Simulation summary

monoclinic ordered Hf0.5Zr0.5SSe (Pm) (+1.6% uniaxial strain along [010]) was studied in HSE06@PBE, where its theoretical band gap equals 1.28 eV.
Within GGA-PBE, orthorhombic MgGeSb2 (Pna21) (+0.5% biaxial strain in the (001) plane) is found to have a theoretical band gap of 0.38 eV.
Within GLLB-SC, hexagonal Al3Ta3N8 (P-6) is found to have a theoretical band gap of 2.11 eV.
Within WC, rhombohedral ordered Sn0.125Ge0.75Si0.125 (R3m) (+2% biaxial strain in the (11-20) plane) is found to have a theoretical band gap of 0.00 eV.
orthorhombic La2WO6 (P212121) (+2% uniaxial strain along [010], other dimensions held) was studied in PBE0@PBE, where its theoretical band gap equals 5.90 eV.
rhombohedral Ga3B2P5 (R3m) was studied in HSE03, where its theoretical band gap equals 1.25 eV.
Within r²SCAN0, tetragonal ordered Mg0.5Zn0.5Te (P-4m2) is found to have a theoretical band gap of 3.50 eV.
In the lab, Cr2S3 (R-3) shows a band gap of 0.98 eV (powder, UV-Vis absorption). Within B3LYP, rhombohedral Cr2S3 (dichromium trisulfide) (R-3) is found to have a theoretical band gap of 1.66 eV.
When GeO2 (rutile, P42/mnm) is measured, the band gap is 4.68 eV. Within HSE06@PBE, β-quartz germanium oxide (P6222) is found to have a theoretical band gap of 4.86 eV.
Experiment gives BN (P63/mmc) a band gap of 6.4 eV (hexagonal, approximate). h-BN (P63/mmc) was studied in GW (G0W0 from PBE), where its theoretical band gap equals 4.87 eV.
Experiment gives InP (P63mc) a band gap of 1.42 eV (nanostructure, 300 K, photoluminescence). Within GW (G0W0 from PBE), wurtzite InP (P63mc) is found to have a theoretical band gap of 1.06 eV.
Within GGA-PBEsol, hexagonal PbSi2C3 (P63mc) (+3% biaxial strain in the (11-20) plane) (remark: doubtful: the gap is so narrow that the bands may be crossed or inverted) is found to have a theoretical band gap of 0.13 eV.
Within r²SCAN+D3(BJ), orthorhombic H2SeO4 (P212121) is found to have a theoretical band gap of 4.23 eV.
Within GGA-PBE, hexagonal CsSr2AsCl2 (P-6m2) is found to have a theoretical band gap of 0.50 eV.
tetragonal KTi2TaO6 (P4mm) (at 5 GPa) was studied in AM05 (remark: not the ground state), where its theoretical band gap equals 0.00 eV.
monoclinic Zn4SbB3O10 (Cm) was studied in HSE06@PBE, where its theoretical band gap equals 3.37 eV.